Computed values

revPBE predicts that hcp Y (at 6 GPa) has a DOS within ~0.2 eV of EF of 1.788 states/eV per atom.
GGA-PBE predicts that Hf5Al2C3 [R-3m] (+0.5% biaxial strain in the (0001) plane) has a volume of 16.1 Å³ per atom.
PET-OMAD-S (machine-learned potential) gives Nb6PbSn [Pm-3] (remark: without LO-TO splitting) a highest-frequency Γ mode without LO–TO splitting of 199 cm⁻¹.
MACE-MPA-0 (machine-learned potential) predicts that tetragonal WSiO4 [I-4m2] has a volume of 11.6 Å³ per atom.
GGA-PBE predicts that rhombohedral In2GaAlS6 [R3] has a bulk modulus B of 79 GPa.
GGA-PBEsol predicts that orthorhombic GeAs2S2Te2 [Imm2] has a volume of 23.9 Å³ per atom.
LAK predicts that Li8PtO6 [R-3] (at 2.5 GPa) has an average electron effective mass of 3.12 m₀.
r²SCAN gives monoclinic ZrSnSe4 [P2/m] (remark: doubtful: it includes the strain energy of another functional's geometry) a formation energy of -0.93 eV/atom.
GGA-PBEsol predicts that cubic CuZnAs [F-43m] has a DOS within ~0.2 eV of EF of 0.117 states/eV per atom, a Hill-averaged shear modulus GH of 15.22 GPa, a Hill Young's modulus EH of 43.25 GPa, an elastic stiffness coefficient c11 of 100.2 GPa, an elastic stiffness coefficient c12 of 86.83 GPa and an elastic stiffness coefficient c44 of 26.15 GPa.
WC gives cubic Sr [Im-3m] a DOS within ~0.2 eV of EF of 0.860 states/eV per atom, an average vF of 3.276 10⁵ m/s, a Hill-averaged shear modulus GH of 8.95 GPa, a Hill Young's modulus EH of 22.41 GPa, an elastic stiffness coefficient c11 of 19.52 GPa and an elastic stiffness coefficient c12 of 12.89 GPa. Measurements on Sr (α (A1), Fm-3m) find a shear modulus of 6.03 GPa (298 K) and a Young's modulus of 15.7 GPa (298 K).
GGA-PBEsol gives Hf4CN2 [Cmme] a volume of 13.3 Å³ per atom.
GGA-PBE predicts that orthorhombic RuCo2Ni3Si3 [Amm2] has a DOS within ~0.2 eV of EF of 0.733 states/eV per atom.
LAK predicts that orthorhombic ordered Si0.5Ge0.375Sn0.125 [Pmm2] has a formation energy of 0.08 eV/atom.
HSE06@PBE predicts that BaMgC2O6 [R-3m] has a calculated min. direct gap of 6.258 eV.
GGA-PBEsol gives CaZrSi2 [Amm2] a volume of 19.5 Å³ per atom.
r²SCAN predicts that monoclinic Cd3Al2SiO8 [Cm] has a calculated min. direct gap of 1.641 eV.
GGA-PBE predicts that CrTaS4 [Cmmm] (+1.5% uniaxial strain along [010], other dimensions held) has a magnetization M of 0.45 Bohr magnetons per atom.
AM05 predicts that rock-salt HfN [Fm-3m] has a volume of 11.4 Å³ per atom. When it is measured, the volume is 11.53 Å³/atom (diffraction).
GGA-PBE gives TaNb2WO8 [Cmm2] a DOS within ~0.4 eV of EF of 0.405 states/eV per atom.
GGA-PBE gives monoclinic ordered Ge1.5Si1.5N4 [C2] a lattice parameter a of 9.430 Å, a unit-cell edge length b of 6.686 Å, a c-axis length of 6.620 Å, a density of 4.614 g/cm3, a mean NN distance of 1.773 Å and a ∠(a, c) of the conventional cell of 134.4 deg.
rigid-ion Morse (force field) gives delafossite ScCuO2 [R-3m] (at 1.5 GPa) a volume of 12.6 Å³ per atom. Experiment gives ScCuO2 (R-3m) at ambient pressure a volume of 12.75 Å³/atom (diffraction).
GGA-PBE gives high-temperature tetragonal NbPO5 (-3% biaxial strain in the (001) plane, other dimensions held) a calculated min. direct gap of 3.706 eV.
r²SCAN predicts that cubic Ni2CuSn [F-43m] (at 3 GPa) has a calculated energy band gap of 0.00 eV.
LDA gives rock-salt PbTe (+2.4% biaxial strain in the (111) plane) a volume of 33.3 Å³ per atom. As measured, unstrained PbTe (Fm-3m) has a volume of 29.18 Å³/atom (diffraction).
GGA-PBE predicts that rhombohedral In [R-3m] has a volume of 27.5 Å³ per atom. Experimentally, In (I4/mmm) has a volume of 26.02 Å³/atom (diffraction).
PW91 predicts that FeAl [Pm-3m] has a volume of 11.9 Å³ per atom. When it is measured, the volume is 12.32 Å³/atom (diffraction).
GGA-PBE predicts that Cd2Zn3S3Se2 [R3m] has a volume of 23.9 Å³ per atom.
GGA-PBE gives orthorhombic ordered Zr0.5Ti0.5Si2 [Amm2] a DOS at the Fermi level of 0.205 states/eV per atom.
PBE+D3(BJ) gives Sb2S3 [R-3m] a lattice parameter a of 3.879 Å, a c-axis length of 27.16 Å, a density of 4.782 g/cm3 and a mean NN distance of 2.705 Å. Measurements on Sb2S3 (Pnma) find a density of 4.562 g/cm³.
GGA-PBE predicts that cubic Ba2ZrTiO6 [Fm-3m] (remark: doubtful) has a total (electronic + ionic) dielectric constant of 271.8.
GGA-PBE predicts that Mg2ZnSTe2 [P3m1] has a mh* (harmonic average over directions) of 0.365 m₀.
LDA gives hexagonal ordered Ga0.5Al0.5N [P-6m2] a density of 5.093 g/cm3, a mean NN distance of 1.892 Å, a lattice parameter a of 3.277 Å, a c-axis length of 4.373 Å and a mean bond length between the Ga site and its 5 nearest neighbours of 2.010 Å.